{"compound": "zinc-blende Sn₀.₅Ge₀.₅", "system": "P atom occupying a Ge lattice site (P_{Ge}), 6.25% P doping", "method": "PBEsol", "lattice constant a [Å]": 6.115, "mean distance from the doped site to its 4 nearest neighbours [Å]": 2.626, "change in volume per atom [%]": 0.272}
{"compound": "(111)-oriented face-centered cubic In surface", "system": "t_film = 10.7 Å", "method": "r²SCAN+D4", "density of states within about 0.2 eV of the Fermi level [states/eV per atom]": 0.364}
{"compound": "rock-salt CdO", "system": "neutral vacant O site (Va_{O}), supercell of 32 atoms, under oxygen-rich conditions", "method": "PBEsol", "formation energy [eV]": 2.72}
{"compound": "triclinic SrCsCl₃", "space_group": "P1", "method": "PBE", "computed band gap [eV]": 5.00}
{"compound": "HfZr2TiS8", "space_group": "Amm2", "method": "PBE+D3(BJ)", "volume [Å³/atom]": 22.0}
{"compound": "(101̄0)-oriented InHf₂C MAX phase surface", "system": "t_film = 14.4 Å", "method": "PBE", "density of states within about 0.2 eV of the Fermi level [states/eV per atom]": 0.491}
{"compound": "(001)-oriented anatase-type ZrO₂ surface", "system": "t_film = 10.7 Å", "method": "SCAN", "ionization energy [eV]": 6.19}
{"compound": "monoclinic AlInO₃", "space_group": "C2/m", "method": "PBE+D3(BJ)", "computed band gap [eV]": 2.34}
{"compound": "face-centered cubic Ti", "method": "SCAN", "computed band gap [eV]": 0.00, "experiment": "Ti (P63/mmc): band gap = 0 eV (a metal, no gap)"}
{"compound": "Ga3Al3N3As2P", "space_group": "P31m", "method": "r2SCAN", "lattice constant a [Å]": 6.169, "lattice constant c [Å]": 5.896}
{"compound": "monoclinic Hf₂Si₃C₅", "space_group": "Cm", "system": "vanadium atom occupying a Hf lattice site (site 1 of 2), substitution level 1/6", "method": "LAK", "remark": "doubtful: it includes the strain energy of another functional's geometry", "substitution energy [eV]": 0.58}
{"compound": "monoclinic SnSi₅C₆", "space_group": "Cm", "method": "r2SCAN", "lattice constant a [Å]": 16.45, "lattice constant b [Å]": 3.159, "lattice constant c [Å]": 5.485, "density [g/cm³]": 4.091, "mean distance to the nearest neighbour [Å]": 1.895, "β of the conventional cell [°]": 109.4}
{"compound": "HfZrC2", "space_group": "P4/nmm", "system": "(100) surface, 4.9 Å film", "method": "PBEsol", "work function [eV]": 3.61}
{"compound": "tetragonal InTlTe₂", "method": "PET-OMat-S (machine-learned potential)", "bulk modulus [GPa]": 18, "experiment": "bulk modulus = 19.4 GPa (tetragonal TlSe-type (B37), powder, high-pressure synchrotron XRD)"}
{"compound": "(112̄0)-oriented hexagonal ordered Ta₀.₅Nb₀.₅N surface", "space_group": "P6̄m2", "system": "t_film = 7.3 Å", "method": "PBEsol", "mean distance to the nearest neighbour [Å]": 2.128, "distance between the film's outermost nuclei [Å]": 5.692, "shortest distance between two atoms [Å]": 2.033}
{"compound": "(111)-oriented cubic LaB₆ surface", "space_group": "Pm3̄m", "system": "t_film = 4.8 Å", "method": "PBEsol", "electron affinity [eV]": 3.95}
{"compound": "L12 Pt₃Ti", "method": "PBEsol", "lattice constant a [Å]": 3.898, "density [g/cm³]": 17.75, "mean distance to the nearest neighbour [Å]": 2.756, "shortest distance between two atoms [Å]": 2.756, "experiment": "a = 3.916 Å (experimental value quoted from earlier literature)"}
{"compound": "hexagonal ordered Ta₀.₅Nb₀.₅C", "space_group": "P6̄m2", "system": "P atom occupying a C lattice site (P_{C}) (next to 3 Nb and 2 Ta), substitution level 1/16", "method": "PBE", "substitution energy [eV]": 1.44}
{"compound": "orthorhombic Al₂GaAs₃", "space_group": "Imm2", "system": "neutral vacant Al site (Va_{Al}), 30-atom supercell, elemental reference states", "method": "PBEsol", "formation energy [eV]": 3.92}
{"compound": "(001)-oriented orthorhombic ZnSb surface", "space_group": "Pbca", "system": "t_film = 4.0 Å", "method": "HSE06@PBE", "computed smallest direct gap [eV]": 1.615}
{"compound": "tetragonal InNaTe₂", "space_group": "I4/mcm", "method": "GW (G0W0 from PBE)", "computed band gap [eV]": 1.19}
{"compound": "(110)-oriented cubic CsI surface", "space_group": "Fm3̄m", "system": "t_film = 8.1 Å", "method": "SCAN", "electron affinity [eV]": 1.27, "experiment": "CsI (Pm-3m): electron affinity = 0.1 eV"}
{"compound": "(101̄0)-oriented trigonal CdZn₂Hg₃S₃Se₃ surface", "space_group": "P31m", "system": "t_film = 18.5 Å", "method": "PBEsol", "ionization energy [eV]": 5.56}
{"compound": "monoclinic PdPtTe₂Se₂", "space_group": "Pm", "system": "I atom occupying a Te lattice site (I_{Te}) (next to 2 Pd and 1 Pt), substitution level 1/8", "method": "r2SCAN", "substitution energy [eV]": 0.39}
{"compound": "θ-TaN", "system": "Hf atom occupying a Ta lattice site (Hf_{Ta}), substitution level 1/18", "method": "WC", "remark": "doubtful", "density of states within about 0.4 eV of the Fermi level [states/eV per atom]": 0.143}
{"compound": "InSe", "space_group": "Pnnm", "system": "(010) surface, 16.6 Å film", "method": "PBEsol", "work function [eV]": 4.27, "experiment": "InSe (R3m): work function = 4.5 eV ((001) face, XPS secondary-electron cutoff)"}
{"compound": "(110)-oriented AlAs surface", "system": "t_film = 6.0 Å", "method": "PBE", "ionization energy [eV]": 5.22, "experiment": "AlAs (F-43m): ionisation energy = 6 eV"}
{"compound": "rhombohedral ordered Zr₀.₄Ti₀.₆N", "space_group": "R3̄m", "system": "neutral vacant Ti site (Va_{Ti}) (site 1 of 2), periodic cell with 40 atoms", "method": "PBEsol", "mean outward shift of the defect site's first shell of neighbours [Å]": 0.086, "largest shift of a host atom [Å]": 0.098}
{"compound": "(0001)-oriented hexagonal SnCu₃ surface", "space_group": "P6₃/mmc", "system": "t_film = 8.6 Å", "method": "PBE", "surface energy [J/m2]": 0.88}
{"compound": "triclinic ordered InP₀.₇₅As₀.₂₅", "space_group": "P1", "system": "Pb atom occupying an In lattice site (Pb_{In}) (site 1 of 4), substitution level 1/16", "method": "PBEsol", "remark": "doubtful", "net spin moment of the cell [μB]": 0.319, "largest spin moment on one atom [μB]": 0.031}
{"compound": "hexagonal GeSb₄Te₇", "space_group": "P3̄m1", "system": "Br atom occupying a Te lattice site (Br_{Te}) (site 3 of 4), substitution level 1/21", "method": "rev-vdW-DF2", "substitution energy [eV]": -0.26}
{"compound": "(112̄0)-oriented trigonal ordered In₀.₅Ga₀.₅As surface", "space_group": "P3m1", "system": "t_film = 4.1 Å", "method": "r2SCAN", "ionization energy [eV]": 5.67}